DFT results

Within HSE12s, RuPtPdCu (F-43m, #216) is found to have a computed electronic band gap of 0.00 eV. Within AM05, hexagonal FeGe (uniaxial strain ε = +0.8% along [11-20]) is found to have a total magnetic moment per atom of 0.63 μB per atom. In the lab, unstrained FeGe (cubic B20, P213) shows a saturation moment per atom of 0.5 μB.